First-principles data

According to HSE, Cd2Hg2ZnS5 in R3m (-1.5% biaxial strain in the (0001) plane) has an a-axis lattice constant of 4.041 angstrom, a c lattice constant of 51.14 angstrom, a density of 5.866 g/cm3, a ⟨d_NN⟩ of 2.478 angstrom, a shortest S–X distance (X in the first shell) of 2.337 angstrom and a maximum first-shell bond length around sulfur of 2.540 angstrom.
At the r²SCAN level, trigonal Ba2SeH2 in P-3m1 (at 8 GPa) shows an a-axis lattice constant of 4.306 angstrom, a c lattice constant of 7.169 angstrom, a density of 5.131 g/cm3, a ⟨d_NN⟩ of 2.675 angstrom, a shortest Ba–X distance (X in the first shell) of 2.561 angstrom and a maximum first-shell bond length around barium of 2.612 angstrom.
According to r²SCAN, CdZn3Te4 in P-4m2 (+0.8% biaxial strain in the (001) plane) has an a-axis lattice constant of 4.425 angstrom, a c lattice constant of 12.40 angstrom, a density of 5.601 g/cm3, a ⟨d_NN⟩ of 2.683 angstrom, a shortest Cd–X distance (X in the first shell) of 2.816 angstrom and a maximum first-shell bond length around cadmium of 2.816 angstrom.
According to r²SCAN, rhombohedral Ga3AlP2Sb2 in R3m (+2.4% uniaxial strain along [11-20]) has an a-axis lattice constant of 4.111 angstrom, a c lattice constant of 40.15 angstrom, a density of 4.521 g/cm3, a ⟨d_NN⟩ of 2.460 angstrom, a shortest Ga–X distance (X in the first shell) of 2.368 angstrom and a maximum first-shell bond length around gallium of 2.655 angstrom.
In the lab, unstrained MgTiO3 (R-3) shows a density of 3.85 g/cm³. In the lab, unstrained MgTiO3 (ilmenite, R-3) shows a = 5.054, c = 13.898 Å (ceramic, hexagonal setting, X-ray diffraction). At the r²SCAN level, geikielite (magnesium metatitanate) (-1.5% uniaxial strain along [0001]) shows an a-axis lattice constant of 5.069 angstrom, a c lattice constant of 13.66 angstrom, a density of 3.939 g/cm3, a ⟨d_NN⟩ of 1.905 angstrom, a shortest Mg–X distance (X in the first shell) of 2.037 angstrom and a maximum first-shell bond length around magnesium of 2.139 angstrom.
When CdSnO3 (R-3) is measured, a = 5.453, c = 14.96 Å (ilmenite, 298 K). When CdSnO3 (perovskite type, Pnma) is measured, the density is 7.615 g/cm³ (X-ray cell volume). According to r²SCAN, ilmenite CdSnO3 in R-3 has an a-axis lattice constant of 5.476 angstrom, a c lattice constant of 15.02 angstrom, a density of 7.129 g/cm3 and a ⟨d_NN⟩ of 2.087 angstrom.
According to r²SCAN, monoclinic InAl2PAs2 in Cm has an a-axis lattice constant of 13.47 angstrom, a b of 4.053 angstrom, a c lattice constant of 5.751 angstrom, a density of 4.084 g/cm3, a ⟨d_NN⟩ of 2.438 angstrom and a conventional unit-cell parameter β of 115.1 deg.
At the r²SCAN level, tetragonal HfZrCN in I4_1md shows an a-axis lattice constant of 4.610 angstrom, a c lattice constant of 9.265 angstrom, a density of 9.974 g/cm3 and a ⟨d_NN⟩ of 2.287 angstrom.
At the r²SCAN level, Ca5Mg in P4/mmm shows an a-axis lattice constant of 4.013 angstrom, a c lattice constant of 14.66 angstrom, a density of 1.580 g/cm3 and a ⟨d_NN⟩ of 3.674 angstrom.
At the r²SCAN level, trigonal BaCaZn2Sn2 in P-3m1 shows an a-axis lattice constant of 4.635 angstrom, a c lattice constant of 9.011 angstrom, a density of 5.403 g/cm3 and a ⟨d_NN⟩ of 2.936 angstrom.
According to r²SCAN, monoclinic Hg3ZnTe4 in Pm (-2.4% uniaxial strain along [100]) has an a-axis lattice constant of 7.320 angstrom, a b of 4.580 angstrom, a c lattice constant of 7.944 angstrom, a density of 7.342 g/cm3, a ⟨d_NN⟩ of 2.737 angstrom and a shortest Te–X distance (X in the first shell) of 2.640 angstrom.
Experiment gives Zn2SnO4 (spinel, Fd-3m) a density of 6.393 g/cm³ (X-ray density). According to HSE, orthorhombic zinc orthostannate in Cmmm has an a-axis lattice constant of 5.722 angstrom, a b of 8.920 angstrom, a c lattice constant of 3.219 angstrom, a density of 6.336 g/cm3 and a ⟨d_NN⟩ of 1.960 angstrom.
In experiments on KSbS2 (C2/c), a = 8.75, b = 8.98, c = 6.84 Å (on the paper's own axes) and the density is 3.19 g/cm³ (direct density measurement). According to r²SCAN, monoclinic KSbS2 in C2/c has an a-axis lattice constant of 8.861 angstrom, a b of 9.200 angstrom, a c lattice constant of 6.904 angstrom, a density of 3.129 g/cm3, a ⟨d_NN⟩ of 2.635 angstrom and a conventional unit-cell parameter β of 121.9 deg.
According to GGA-PBEsol, orthorhombic LaMn2Ge2N in Cmmm (+1% biaxial strain in the (001) plane) has an a-axis lattice constant of 5.703 angstrom, a b of 5.712 angstrom, a c lattice constant of 5.481 angstrom, a density of 7.590 g/cm3, a ⟨d_NN⟩ of 2.298 angstrom and a shortest La–X distance (X in the first shell) of 2.740 angstrom.
Experiment gives unstrained VPt (P4/mmm) a = 2.694, c = 3.88 Å (diffraction). According to r²SCAN, L10 VPt (-1% uniaxial strain along [001]) has an a-axis lattice constant of 2.691 angstrom, a c lattice constant of 3.847 angstrom, a density of 14.66 g/cm3, a ⟨d_NN⟩ of 2.691 angstrom, a shortest Pt–X distance (X in the first shell) of 2.691 angstrom and a maximum first-shell bond length around platinum of 2.706 angstrom.
At the r²SCAN level, hexagonal CuSnBi in P6_3mc (at 2 GPa) shows an a-axis lattice constant of 4.293 angstrom, a c lattice constant of 8.980 angstrom, a density of 9.068 g/cm3, a ⟨d_NN⟩ of 2.691 angstrom, a shortest Cu–X distance (X in the first shell) of 2.635 angstrom and a maximum first-shell bond length around copper of 3.181 angstrom.
In experiments on unstrained Nb (cubic, Im-3m), the density is 8.57 g/cm³ (298 K). According to GGA-PBEsol, orthorhombic niobium metal in Fddd (-0.75% biaxial strain in the (010) plane) has an a-axis lattice constant of 2.712 angstrom, a b of 5.388 angstrom, a c lattice constant of 9.709 angstrom, a density of 8.699 g/cm3, a ⟨d_NN⟩ of 2.712 angstrom and a shortest Nb–X distance (X in the first shell) of 2.712 angstrom.
At the HSE06+D3 level, rhombohedral Te2As2Se in R-3m shows an a-axis lattice constant of 3.923 angstrom, a c lattice constant of 29.22 angstrom, a density of 6.191 g/cm3 and a ⟨d_NN⟩ of 2.781 angstrom.
According to r²SCAN, tetragonal CdZn2S3 in I-4m2 (+1.5% biaxial strain in the (001) plane) has an a-axis lattice constant of 3.960 angstrom, a c lattice constant of 16.52 angstrom, a density of 4.350 g/cm3, a ⟨d_NN⟩ of 2.384 angstrom, a shortest Zn–X distance (X in the first shell) of 2.354 angstrom and a maximum first-shell bond length around zinc of 2.359 angstrom.
At the r²SCAN level, monoclinic Cd4S3Se in Cm shows an a-axis lattice constant of 15.51 angstrom, a b of 4.208 angstrom, a c lattice constant of 7.284 angstrom, a density of 4.945 g/cm3, a ⟨d_NN⟩ of 2.559 angstrom and a conventional unit-cell parameter β of 118.0 deg.
According to r²SCAN, monoclinic AgTlTe2 in C2/m has an a-axis lattice constant of 7.475 angstrom, a b of 4.310 angstrom, a c lattice constant of 7.477 angstrom, a density of 8.300 g/cm3, a ⟨d_NN⟩ of 2.989 angstrom and a mean bond length at the Te site for 6-fold coordination of 3.056 angstrom.
According to r²SCAN, monoclinic Sc3AlN4 in C2/m (+1.5% biaxial strain in the (001) plane) has an a-axis lattice constant of 10.47 angstrom, a b of 3.160 angstrom, a c lattice constant of 5.376 angstrom, a density of 4.136 g/cm3, a ⟨d_NN⟩ of 2.168 angstrom and a shortest N–X distance (X in the first shell) of 2.143 angstrom.
At the r²SCAN level, tetragonal NaLi2BrI2 in I4/mmm (at 1 GPa) shows an a-axis lattice constant of 4.165 angstrom, a c lattice constant of 17.96 angstrom, a density of 3.952 g/cm3, a ⟨d_NN⟩ of 2.876 angstrom, a shortest I–X distance (X in the first shell) of 2.954 angstrom and a maximum first-shell bond length around iodine of 3.138 angstrom.
According to r²SCAN+D3(BJ), trigonal HfZr4S3Se7 in P3m1 has an a-axis lattice constant of 3.746 angstrom, a c lattice constant of 30.40 angstrom, a density of 5.360 g/cm3, a ⟨d_NN⟩ of 2.634 angstrom, a shortest Hf–X distance (X in the first shell) of 2.666 angstrom and a maximum first-shell bond length around hafnium of 2.666 angstrom.